{"compound": "cubic ZnNi7", "space_group": "Fm-3m", "method": "HISS", "remark": "doubtful: the cells may be in different spin or electronic states, so their differences needn't come from the stated change", "largest spin moment on one atom [μB]": 1.036}
{"compound": "V2CdBr6", "system": "sheet", "method": "PBEsol", "largest spin moment on one atom [μB]": 2.615}
{"compound": "trigonal VCl3", "space_group": "P-31m", "system": "ultrathin sheet, 2-layer", "method": "r2SCAN", "largest spin moment on one atom [μB]": 1.817}
{"compound": "rhombohedral SnMnTl2Cl6(11-20) surface", "space_group": "R-3", "system": "11.1 Å thick film", "method": "HISS", "remark": "not the ground state", "largest spin moment on one atom [μB]": 4.566}
{"compound": "cubic perovskite URbO3", "method": "LDA+U", "largest spin moment on one atom [μB]": 0.856, "measured": "ordered moment 0.2 μB (for U, low-temperature neutron powder diffraction)"}
{"compound": "CrTi2ZrN4", "space_group": "P4/mmm", "system": "neutral Ti-on-Zr antisite, 32-atom cell", "method": "HSE12s", "largest spin moment on one atom [μB]": 2.953}
{"compound": "monoclinic ordered Hf0.25Zr0.75S1.5Se0.5", "space_group": "Cm", "system": "Bi_Se center (site 1 of 2), doped with 12.5% bismuth", "method": "r2SCAN0", "largest spin moment on one atom [μB]": 0.352}
{"compound": "MnNi3", "space_group": "P63/mmc", "system": "(0001) surface, 4.0 Å film", "method": "AM05", "largest spin moment on one atom [μB]": 3.652}
{"compound": "NaCrSe2", "space_group": "R3m", "system": "(11-20) surface, 9.3 Å film", "method": "r2SCAN", "largest spin moment on one atom [μB]": 3.130}
{"compound": "hexagonal MnSe(10-10) surface", "space_group": "P6_3mc", "system": "7.2 Å thick film", "method": "r2SCAN", "remark": "not the ground state", "largest spin moment on one atom [μB]": 4.493}
{"compound": "trigonal ordered TaW0.5Mo0.5S4", "space_group": "P3m1", "system": "vanadium substituting for tantalum (site 1 of 2), 1 out of 6", "method": "r2SCAN+rVV10", "largest spin moment on one atom [μB]": 1.470}
{"compound": "monoclinic NbVO4(010) surface", "space_group": "C2/c", "system": "10.0 Å thick film", "method": "HSE12", "largest spin moment on one atom [μB]": 1.641}